How well do first-principles methods describe Ba6Ni25S27 (Pm-3m)?

Volume. Calculations give 17.35 Å³/atom with r²SCAN. Measurements give 17.54 Å³/atom (diffraction).